Calculated properties

compound	space group	case	functional	computed minimum direct band gap [eV]	observed
LiGaO2	P63/mmc	-	PBE0+D4	5.417	LiGaO2 (orthorhombic, Pna21): band gap = 5.6 eV
HfSnS₂Se₂	P3m1, No. 156	-	PBE0	2.708	-
anatase-type SnO₂	I4₁/amd, No. 141	9 GPa	GW (G0W0@PBE)	4.321	SnO2 (P42/mnm) at ambient pressure: band gap = 3.6 eV (300 K, optical)
antifluorite Rb₂Se	Fm3̄m, No. 225	-	HSE03	2.924	-
InAlP₂	R3m, No. 160	8 GPa	r²SCAN+D4	2.590	In0.5Al0.5P (zincblende random alloy, F-43m): smallest direct gap = 2.6 eV (film, low-temperature optical absorption)
KLaZr₂O₆	Pmm2, No. 25	2 GPa	HSE06@PBE	5.461	-
In₄S₃Se₃	P2/m, No. 10	-	optB86b-vdW	0.404	-
zinc-blende CdS	F-43m	+2% uniaxial strain along [111]	PBE+D3(BJ)	1.060	unstrained CdS (sphalerite, F-43m): band gap = 2.42 eV (298 K)